When Ba2H3NO6 (space group P-62m) (+1.2% biaxial strain in the (0001) plane) is calculated with WC, the volume is 13.0 Å³/atom. In experiments on unstrained Ba2H3NO6 (P-62m), the volume is 13.09 Å³/atom (150 K, diffraction).

We ran PET-OMat-S (machine-learned potential) on sobolevskite (PdBi) (space group P63/mmc) (on the lattice of PdTe) (remark: without LO-TO splitting) and found that its top optical phonon is 179 cm-1.